compound & symmetry & system & functional & remark & result & measured \\
\hline
Ga$_{2}$GeO$_{6}$Zn & P$\bar{3}$m1 & - & BEEF-vdW & - & enthalpy of formation -1.59 eV/atom & - \\
TaNb3CN3 & P4mm & - & r²SCAN & - & enthalpy of formation -1.01 eV/atom & - \\
Ga-Sn compound GaSn & P$\bar{6}$m2 & - & r²SCAN & doubtful & Fermi velocity averaged over the Fermi surface 13.37 10⁵ m/s & - \\
NbTiSi$_{2}$ (niobium titanium silicide) & Amm2 & - & optB88-vdW & - & enthalpy of formation -0.57 eV/atom & - \\
cadmium cyanamide (CdCN$_{2}$) & R$\bar{3}$m & +0.75% [11$\bar{2}$0] uniaxial strain & r²SCAN & - & cell volume per atom 13.3 Å³ per atom & unstrained CdCN2 (R-3m): volume = 13.10 Å³/atom (diffraction) \\
CsK$_{3}$Cl$_{4}$ (cesium potassium chloride) & Cmmm & +4.5% biaxial strain parallel to (010) & HSE & - & lowest zone-center optical phonon frequency (negative if imaginary) 42.25 cm⁻¹ & - \\
Ba$_{4}$BiTaO$_{8}$ (barium bismuth tantalum oxide) & Cmmm & - & HSE & - & calculated minimum direct band gap 3.365 eV & - \\
C$_{2}$Ge$_{7}$Si$_{5}$ & R3m & - & GGA-PBEsol & - & B$_{0}$ 90 GPa & - \\
SnGeO4 & Pmn21 & - & optB86b-vdW & - & calculated energy gap 1.20 eV & - \\
Pd-Ni-Au-In compound PdNiAuIn & Pmmm & -2% biaxial strain parallel to (001) & GGA-PBEsol & - & lowest zone-center optical phonon frequency (negative if imaginary) 91.53 cm⁻¹ & - \\
TaSn & Cmmm & - & GGA-PBEsol & - & DOS within ~0.4 eV of E$_{F}$ 0.539 states/eV per atom; maximum phonon frequency at Γ (simulation cell) 212.0 cm⁻¹ & - \\
C$_{6}$Ge$_{5}$W & C222 & lattice parameters set to WSi$_{5}$C$_{6}$ values & GGA-PBEsol & without LO-TO splitting & maximum zone-center phonon frequency (no LO-TO splitting) 860 cm⁻¹ & - \\